Simulation summary

crystal, space group, system, method, remark, volume [Å³/atom], experiment
HfNbCAl, #186, -, MACE-MPA-0 (machine-learned potential), -, 16, -
Tl2CdZnF6, P4/mmm, at 4 GPa, PBEsol, -, 15, -
silicon disulfide, #43, -, GAM, -, 26, SiS2 (I-42d): volume 21.34 Å³/atom (diffraction)
CdLiPTe4, #82, -, HSE12, -, 34, -
Sn3Si5GeC3, Cm, -1.5% biaxial strain in the (001) plane, HISS+SOC, -, 17, -
Ag2KPO4, #121, -, r2SCAN, -, 14, -
LaSr2Ba, #123, -, BLYP, doubtful: it relaxed to a cell whose proportions differ from the given one's by over 8%, 50, -
PtS2Cl2, #12, +2.4% uniaxial strain along [010], r2SCAN+D3(BJ), -, 21, -
Hf2GeC, #123, -, PET-OMAD-S (machine-learned potential), -, 16, -
ordered MgMnSi0.75Ge0.25, #107, +1% uniaxial strain along [110], r2SCAN+rVV10, "not the ground state; doubtful: the cells may be in different spin or electronic states, so their differences needn't come from the stated change", 16, -
ordered ZnS0.8Te0.2, #119, -, PBEsol, -, 21, -
ordered TiS0.5SeTe0.5, #156, -, rVV10, -, 23, -
TlNa2PBr6, #148, -, r2SCAN, -, 33, -
ordered V4Mo0.5W0.5Al, #139, -, r2SCAN, -, 14, -
PdPt6Ti, #123, at 15 GPa, LDA, -, 14, -
NiRu2, #139, -, SOGGA, -, 12, -